Computed values

PbGeS3, two-dimensional crystal / HSE06 hybrid DFT / theoretical max. energy gap near EF 3.147 eV / theoretical energy of the lowest unoccupied state relative to the highest occupied state 3.147 eV
beta-carborundum / HSE06+D3(BJ) / theoretical max. energy gap near EF 2.253 eV / theoretical energy of the lowest unoccupied state relative to the highest occupied state 2.253 eV [measured: band gap 2.42 eV (2 K)]
Mg3Zn2O5 in R-3m, neutral Mg-on-Zn antisite (MgZn), 40 atoms per supercell / DFT (PBE) / theoretical max. energy gap near EF 2.787 eV / theoretical energy of the lowest unoccupied state relative to the highest occupied state 2.787 eV
beta-InSe in P63/mmc, S substituting for Se, 1 in 16 / PBE0@PBE / theoretical max. energy gap near EF 1.767 eV / theoretical energy of the lowest unoccupied state relative to the highest occupied state 1.767 eV [measured: undoped InSe (P63/mmc): band gap 1.27 eV (300 K, optical absorption)]
SnSi7C8 in Pm, N on the C site (NC) (site 2 of 8), with 12.5% nitrogen / LAK / theoretical max. energy gap near EF 1.959 eV / theoretical energy of the lowest unoccupied state relative to the highest occupied state 0.000 eV
WMo3Se3S3Te2 in Pm, neutral S-on-Se antisite (SSe) (site 3 of 3), 24 atoms per supercell / PBE+D3(BJ) / theoretical max. energy gap near EF 0.502 eV / theoretical energy of the lowest unoccupied state relative to the highest occupied state 0.502 eV
Mg2Zn3S5 in Cm, neutral Zn-on-Mg antisite (ZnMg) (site 1 of 2), 30 atoms per supercell / HSE06@PBE / theoretical max. energy gap near EF 3.347 eV / theoretical energy of the lowest unoccupied state relative to the highest occupied state 3.347 eV
AuCu3OS in R3m / HSE06 hybrid DFT / theoretical max. energy gap near EF 2.459 eV / theoretical energy of the lowest unoccupied state relative to the highest occupied state 2.459 eV